Calculated properties

1. Sn$_5$Li$_{13}$ (space group P$\bar{3}$m1): PBEsol volume 17.5 Å3/atom; vs experiment: volume = 18.20 Å³/atom (diffraction)
2. AlFe$_3$Si (space group Pm$\bar{3}$m): PET-OMat-S (machine-learned potential) formation enthalpy 0.47 eV/atom